Calculated properties

Compound, Space group, Case, Theory, Calculated band-gap energy [eV], lab value
Na2IrBr5, P4/mmm, -, r2SCAN, 0.00, -
ordered ZnSi0.25Ge0.75O3, Cm, -, HSE06, 4.73, -
Sr2VNbO6, C2/m, magnetic ordering: ferromagnetic, rev-vdW-DF2, 0.00, -
SrPdH6, R-3m, -, HSE06, 2.77, -
strontium orthostannate (Sr2SnO4), P4_2/ncm, "biaxial ε∥ = +2.4%, (001) plane", vdW-DF-cx, 2.56, "unstrained Sr2SnO4 (Cmce): optical gap = 4.6 eV (roughly, at an unstated temperature, by optical absorption)"
ordered Hf1.5Zr3Ti1.5FeSe2, P31m, at a pressure of 6 GPa, PBEsol, 0.00, -
SiGe4C3, I-42m, +3% biaxial strain in the (100) plane, GFN1-xTB (tight binding), 0.45, -
C7H3ClN2O2, P-1, -, r²SCAN+D3(BJ), 2.86, -
Cu2SnBi, P3m1, -, N12, 0.00, -
FePt12In3, P4/mmm, -, HSE06, 0.00, -
La3Au3Bi4, I-43d, at a pressure of 0.5 GPa, HSE06, 0.77, -
ordered Ga0.2Al0.8N, I-4, under uniaxial strain of +3% in the [110] direction, evGW0@r²SCAN, 4.64, -